{"compound": "orthorhombic Ag₂Hg₂Cl₃Br", "space_group": "No. 25", "method": "PBE+D3", "density of states within about 0.2 eV of the Fermi level [states/eV per atom]": 0.132}
{"compound": "trigonal In₂SbAlAs₄", "space_group": "No. 156", "method": "DFT-PBEsol", "remark": "doubtful", "density of states within about 0.2 eV of the Fermi level [states/eV per atom]": 0.112}
{"compound": "rutile manganese(IV) oxide", "system": "-1% biaxial strain in the (001) plane", "method": "DFT (LDA)", "density of states within about 0.2 eV of the Fermi level [states/eV per atom]": 0.246, "largest spin moment on one atom [μB]": 2.575, "lab value": "unstrained MnO2 (rutile, P42/mnm): ordered moment = 2.34 μB (for Mn, neutron scattering)"}
{"compound": "Zr2TiN3", "space_group": "Immm", "method": "optB88-vdW", "density of states within about 0.2 eV of the Fermi level [states/eV per atom]": 0.400}
{"compound": "tetragonal Ti₄IrCu₃", "space_group": "No. 123", "method": "DFT-PBEsol", "density of states within about 0.2 eV of the Fermi level [states/eV per atom]": 1.178}
{"compound": "tetragonal BaSrAl₇Ge", "space_group": "No. 99", "method": "DFT-PBEsol", "density of states within about 0.2 eV of the Fermi level [states/eV per atom]": 0.354}
{"compound": "WNb2C3", "space_group": "P-3m1", "method": "vdW-DF2", "density of states within about 0.2 eV of the Fermi level [states/eV per atom]": 0.425}
{"compound": "rhombohedral InPbTe", "space_group": "No. 166", "method": "DFT (LDA)", "density of states within about 0.2 eV of the Fermi level [states/eV per atom]": 0.130}
{"compound": "orthorhombic IrNiGeSi", "space_group": "No. 26", "system": "-1.5% uniaxial strain along [010], other dimensions held", "method": "DFT-PBEsol", "density of states within about 0.2 eV of the Fermi level [states/eV per atom]": 0.340, "energy relative to the unstrained cell [meV/atom]": 2.691, "uniaxial stress, positive in tension [GPa]": -4.223}
{"compound": "monoclinic Ta₃NbCN₃", "space_group": "No. 8", "method": "DFT-PBEsol", "density of states within about 0.2 eV of the Fermi level [states/eV per atom]": 0.310}
{"compound": "trigonal Sc₂YN₃", "space_group": "No. 164", "method": "DFT-PBE", "density of states within about 0.2 eV of the Fermi level [states/eV per atom]": 0.021}
{"compound": "orthorhombic ZrNi", "space_group": "No. 62", "method": "DFT-PBEsol", "density of states within about 0.2 eV of the Fermi level [states/eV per atom]": 0.736, "melting point [K]": 1504, "lab value": "ZrNi (B33 (CrB type), Cmcm): melting point = 1533 K"}
{"compound": "orthorhombic Cr₃AlB₄", "space_group": "No. 47", "system": "+1.5% uniaxial strain along [010]", "method": "DFT-PBE", "density of states within about 0.2 eV of the Fermi level [states/eV per atom]": 0.472}
{"compound": "cubic CoPt", "space_group": "No. 221", "method": "SCAN", "density of states within about 0.2 eV of the Fermi level [states/eV per atom]": 0.668, "spin polarisation near the Fermi level [%]": -74.83, "largest spin moment on one atom [μB]": 2.194, "lab value": "CoPt (P4/mmm): ordered moment = 1.7 μB (powder, for Co, neutron diffraction)"}
{"compound": "trigonal ordered Sn₀.₂₅Si₀.₇₅", "space_group": "No. 156", "method": "SCAN", "density of states within about 0.2 eV of the Fermi level [states/eV per atom]": 0.056}
{"compound": "monoclinic Ni₅Au₂", "space_group": "No. 12", "method": "DFT-PBEsol", "density of states within about 0.2 eV of the Fermi level [states/eV per atom]": 1.773, "spin polarisation near the Fermi level [%]": -78.47, "largest spin moment on one atom [μB]": 0.564}